crystal & space group & case & method & remark & result & observed \\
\hline
cubic Ag₃Zn & Pm3̄m, #221 & with the lattice vectors of Pt₃Zn & PET-OMat-S (machine-learned potential) & without LO-TO splitting & maximum zone-center phonon frequency (no LO-TO splitting) 215 1/cm & - \\
tetragonal CdPbO₂ & P4mm, #99 & - & PBE & - & average electron effective mass 0.71 m₀ & - \\
trigonal CaMg₂Sb₂ & P3̄m1, #164 & with the lattice vectors of CaMg₂Bi₂ & PET-OMAD-S (machine-learned potential) & - & Hill shear modulus 23.21 GPa; VRH Young's modulus 55.89 GPa; stiffness matrix element C11 66.05 GPa; stiffness matrix element C12 19.26 GPa; stiffness matrix element C13 14.55 GPa; stiffness matrix element C33 56.26 GPa & - \\
Au2ZnGeS4 & I-42m & - & HSE06 & - & calculated energy gap 0.67 eV & - \\
Pt5PdGe2Si & Amm2 & - & r2SCAN & - & density of states within about 0.2 eV of the Fermi energy 0.199 states/eV per atom & - \\
Cs2S & P63/mmc & - & r2SCAN & - & V/N 38.4 Å3/atom & Cs2S (Pnma): volume 39.93 Å³/atom (diffraction) \\
cubic ordered Cd₀.₇₅Zn₀.₂₅S & P4̄3m, #215 & (001) in-plane biaxial strain of -1% & PET-OMat-S (machine-learned potential) & - & V/N 24.4 Å3/atom & - \\
rhombohedral AlCl₃ & R3̄, #148 & with the lattice vectors of FeCl₃ & r2SCAN+rVV10 & doubtful & average electron effective mass 0.53 m₀ & - \\
hexagonal Nb₄Al₃C₆ & P6₃/mmc, #194 & - & MACE-MPA-0 (machine-learned potential) & - & Hill shear modulus 128.2 GPa; VRH Young's modulus 329.8 GPa; stiffness matrix element C11 454.6 GPa; stiffness matrix element C12 202.8 GPa; stiffness matrix element C13 173.1 GPa; stiffness matrix element C33 340.2 GPa & - \\
monoclinic TiNbAl₆ & C2/m, #12 & - & MACE-MPA-0 (machine-learned potential) & - & ΔH_f -0.42 eV atom⁻¹ & - \\
rhombohedral AlGaO₃ & R3c, #161 & - & PBE & - & V/N 9.4 Å3/atom & - \\
VTiC2 & R-3m & - & LDA & - & density of states within about 0.2 eV of the Fermi energy 0.391 states/eV per atom; mean magnitude of the group velocity on the Fermi surface 4.269 10⁵ m/s & - \\
monoclinic AuAlCl₂Br₂ & Cm, #8 & - & PET-OMAD-S+D3(BJ) (machine-learned potential) & - & V/N 24.1 Å3/atom & - \\
monoclinic ordered MoS₀.₂₅Se₀.₂₅Te₁.₅ & Pm, #6 & -1.5% uniaxial deformation along [010] & rev-vdW-DF2 & - & V/N 23.7 Å3/atom & - \\
tetragonal RuO₂ & P4₂/mnm, #136 & (001) in-plane biaxial strain of +2.4% & PBEsol & - & density of states within about 0.2 eV of the Fermi energy 0.695 states/eV per atom; energy relative to the unstrained structure 14.15 meV/atom; ⟨σ_∥⟩ (tension positive) 8.833 GPa & - \\
CsCl-type CoFe & - & (001) in-plane biaxial strain of -2.4% & PBEsol & - & V/N 10.8 Å3/atom & unstrained CoFe (Pm-3m): volume 11.66 Å³/atom (diffraction) \\
rhombohedral ordered Cd₀.₅Zn₀.₅SnO₃ & R3, #146 & (101̄0) in-plane biaxial strain of -0.75% & PBEsol & - & average electron effective mass 0.18 m₀ & - \\
GeSi4C & P3m1 & -2% biaxial strain in the (0001) plane & GFN1-xTB (tight binding) & - & V/N 18.1 Å3/atom & - \\
orthorhombic ordered GaP₀.₇₅Sb₀.₂₅ & Amm2, #38 & with the lattice vectors of Ga₄P₃As & MACE-MPA-0 (machine-learned potential) & without LO-TO splitting & maximum zone-center phonon frequency (no LO-TO splitting) 365 1/cm & - \\
Ba3Ga3Si2NbO14 & P321 & - & rev-vdW-DF2 & - & calculated energy gap 3.55 eV & - \\
GaSe & - & sheet & HSE06@PBE & - & calculated energy gap 2.61 eV & - \\
HgBe3S2Se2 & Pmm2 & +2% biaxial strain in the (010) plane, other dimensions held & PBEsol+D3(BJ) & - & harmonic average of the effective mass of holes over crystal directions 0.633 m₀ & - \\
cubic perovskite LaAlO₃ & - & -3% uniaxial deformation along [110] & WC & - & calculated minimum direct energy gap 3.198 eV & unstrained LaAlO3 (R-3c): band gap 5.6 eV (single crystal, optical measurement) \\
L21 Ru₂FeSi & - & with the lattice vectors of Ru₂GeSi & PBE & - & mean magnitude of the group velocity on the Fermi surface 3.272 10⁵ m/s; spin polarization around the Fermi energy 59.23 %; highest spin moment of any atom 2.989 μ_B; direction-averaged Drude plasma frequency 4.183 eV; ρ × λ (directional average) 11.22 10⁻¹⁶ Ω m² & unstrained Ru2FeSi (Heusler, L21/B2, Fm-3m): ordered moment 3.7 μB (for Fe, 4.2 K) \\